Calculated properties

barium calcium tungstate [I4/m, #87] / GGA-PBE (remark: without LO-TO splitting) / ω_max(Γ) 788 cm-1; vs measured: highest zone-centre phonon 834 cm⁻¹ (powder, Raman)
RuCo2Si6 [P-3m1] / PET-OMat-S (machine-learned potential) (remark: without LO-TO splitting) / ω_max(Γ) 356 cm-1
Hf2ZrPb3O9 [P4/mmm, #123] / SevenNet-l3i5 (machine-learned potential) (remark: without LO-TO splitting) / ω_max(Γ) 717 cm-1
zirconium mononitride [F-43m, #216] / SevenNet-0 (machine-learned potential) (remark: without LO-TO splitting) / ω_max(Γ) 278 cm-1
GaAlO3 [R32], at 2.5 GPa / PET-OMAD-S (machine-learned potential) (remark: without LO-TO splitting) / ω_max(Γ) 705 cm-1
anatase (titania), under uniaxial strain of -2% in the [110] direction / GGA-PBEsol (remark: without LO-TO splitting) / ω_max(Γ) 642 cm-1; vs measured: unstrained TiO2 (anatase, I41/amd): highest zone-centre phonon 639 cm⁻¹ (powder, Raman)
zinc-blende Si0.5Sn0.5 / r²SCAN (remark: without LO-TO splitting) / ω_max(Γ) 349 cm-1
PtSSe, sheet, +0.8% biaxial strain in its plane / GFN1-xTB (tight binding) (remark: without LO-TO splitting) / ω_max(Γ) 295 cm-1
AlGa2NSb2 [Imm2, #44] / PET-OMat-S (machine-learned potential) (remark: without LO-TO splitting) / ω_max(Γ) 727 cm-1
PbGe4S5 [I4/mmm, #139] / PET-OMat-S (machine-learned potential) (remark: without LO-TO splitting) / ω_max(Γ) 285 cm-1
ideal β-cristobalite silicon dioxide, -0.5% biaxial strain parallel to (111) / non-SCC DFTB (tight binding) (remark: without LO-TO splitting) / ω_max(Γ) 1289 cm-1; vs measured: unstrained SiO2 (P42/mnm): highest zone-centre phonon 966.2 cm⁻¹ (Raman)
tungsten diselenide, 2D sheet, isotropic in-plane strain of +3% / GGA-PBE (remark: without LO-TO splitting) / ω_max(Γ) 289 cm-1